Calculated properties

C6H5ClN2O in P21/c, no. 14
functional: r2SCAN+rVV10
volume: 10 Å³/atom
experimental value: volume 11.26 Å³/atom (293 K, diffraction)

CsPuRuO6 in P-1, no. 2
functional: r2SCAN meta-GGA
volume: 16 Å³/atom

C15H18N4O3 in P21, no. 4
functional: r2SCAN+rVV10
volume: 9 Å³/atom

WFe2Ni6 in C2/m, no. 12
functional: r2SCAN meta-GGA
volume: 11 Å³/atom

BaIn2ThCl8 in Pmmm, no. 47
functional: r2SCAN+rVV10
volume: 30 Å³/atom

BiMoF6 in R-3, no. 148
functional: r2SCAN+U
volume: 16 Å³/atom

NiV2Se6 in C2/m, no. 12
functional: r2SCAN+rVV10
volume: 20 Å³/atom

Ag3Zn in Pmmn, no. 59
functional: r2SCAN meta-GGA
volume: 16 Å³/atom

SrCaAuP in F-43m, no. 216
functional: r2SCAN meta-GGA
volume: 25 Å³/atom

Co4GaSe8 in F-43m, no. 216
functional: r2SCAN meta-GGA
volume: 20 Å³/atom

BiRhF6 in R-3, no. 148
functional: r2SCAN meta-GGA
volume: 15 Å³/atom

CaNi2Cu in R3m, no. 160
functional: r2SCAN meta-GGA
volume: 17 Å³/atom

RbMnSbTe3 in P21/m
functional: r2SCAN+rVV10
volume: 36 Å³/atom

TaFe4Ni15 in P4/mmm, no. 123
functional: r2SCAN meta-GGA
volume: 11 Å³/atom

LuNi2Ge2 in I4/mmm
functional: r2SCAN meta-GGA
volume: 15 Å³/atom

KCuPO4·H2O in P21/c, no. 14
functional: r2SCAN+U
volume: 12 Å³/atom
experimental value: volume 11.99 Å³/atom (diffraction)

MnAlW2O8 in Pc
functional: r2SCAN+U
volume: 11 Å³/atom

MoNiPdPt in P4mm, no. 99
functional: r2SCAN meta-GGA
volume: 14 Å³/atom

Cs2YbCdBi2 in P-4m2
functional: r2SCAN+rVV10
volume: 40 Å³/atom

TlZrH2Cl8 in C2/m, no. 12
functional: r2SCAN+rVV10
volume: 25 Å³/atom

Bi2ZnZrO6 in R3, no. 146
functional: r2SCAN meta-GGA
volume: 14 Å³/atom

Mg5RhAu2 in Pbam, no. 55
functional: r2SCAN meta-GGA
volume: 17 Å³/atom

Ca2Mg(AsO4)2·2H2O in P21/c, no. 14
functional: r2SCAN meta-GGA
volume: 11 Å³/atom

CsAu3Si in C2/m
functional: r2SCAN meta-GGA
volume: 27 Å³/atom